When In4Se3 (No. 58) is calculated with LAK, the longitudinal speed of sound is 2.86 km/s, the transverse speed of sound is 1.69 km/s and the Debye temperature is 174 K. Experiment gives it a longitudinal speed of sound of 3.15 km/s (polycrystal, ultrasonic measurement), a transverse speed of sound of 1.81 km/s (polycrystal, ultrasonic measurement) and a Debye temperature of 198 K (from elastic constants, ultrasonic pulse-echo).